Compound, Space group, System, observed, Functional, Remark, Highest Γ-point phonon frequency [cm-1]
cubic Nb7Ge, Pm-3, -, -, HSE06, without LO-TO splitting, 272
trigonal Nb10Sn7, P-31m, -, -, PET-OMat-S (machine-learned potential), without LO-TO splitting, 247
tetragonal ordered SnS0.25Se0.5Te0.25, P4/mmm, -, -, MACE-MPA-0 (machine-learned potential), without LO-TO splitting, 182
tetragonal NaAg2PS4, I-42m, -, -, PBEsol, without LO-TO splitting, 509
tetragonal HfV2WO10, P4, -, -, PET-MAD-S 1.6 (machine-learned potential), without LO-TO splitting, 975
Ca2ZnIn2, C2/m, -, -, PBEsol, without LO-TO splitting, 185
C16H10O4S10, P-1, -, -, HSE06+D3(BJ), without LO-TO splitting, 3204
cubic Cr6InP, Pm-3, -, -, HSEsol, without LO-TO splitting, 377
cubic CoRuAs, F-43m, -, -, PET-OMat-S (machine-learned potential), without LO-TO splitting, 268
tetragonal Fe6In2N, P4/mmm, -, -, PET-OMat-S (machine-learned potential), without LO-TO splitting, 501
cubic ZrCu4Ga, F-43m, -, -, PET-OMat-S (machine-learned potential), without LO-TO splitting, 326
rhombohedral Cu3Se2, R32, -, -, SevenNet-l3i5 (machine-learned potential), without LO-TO splitting, 198
orthorhombic K2Au2TiTe4, C222, -, -, PBEsol, without LO-TO splitting, 279
monoclinic Hf2TaW6, C2/m, -, -, PET-OMat-S (machine-learned potential), without LO-TO splitting, 183
cubic ordered Sn0.5Si0.5O2, F-43m, -, -, SevenNet-l3i5 (machine-learned potential), without LO-TO splitting, 1042
trigonal CrTaNbN3, P3m1, -, -, PET-OMat-S (machine-learned potential), without LO-TO splitting, 541
trigonal Pt2Ga2Sn, P-3m1, -, -, HSE12, without LO-TO splitting, 224
tetragonal IrNi5Cu4, P4/mmm, -, -, PET-OMat-S (machine-learned potential), without LO-TO splitting, 277
KBaSb, F-43m, -, -, SOGGA, without LO-TO splitting, 118
wurtzite HgTe, -, in the unit cell of CdTe, "HgTe (zinc blende, F-43m): highest zone-centre phonon = 116 cm⁻¹ (film, 1.5 K, resonant Raman scattering)", PET-MAD-S 1.6+D3(BJ) (machine-learned potential), without LO-TO splitting, 147
monoclinic Au4Ag2Sn3, C2/m, -, -, PET-OMAD-S (machine-learned potential), without LO-TO splitting, 160
rhombohedral CuAsSeTe, R-3m, -, -, PET-OMat-S+D3(BJ) (machine-learned potential), without LO-TO splitting, 204
tetragonal NbAs, I41md, -, "highest zone-centre phonon = 275 cm⁻¹ (body-centred tetragonal, non-centrosymmetric (C4v), single crystal, 300 K, Raman spectroscopy)", PBEsol, without LO-TO splitting, 274
rock-salt YS, -, -, -, HSE06, without LO-TO splitting, 297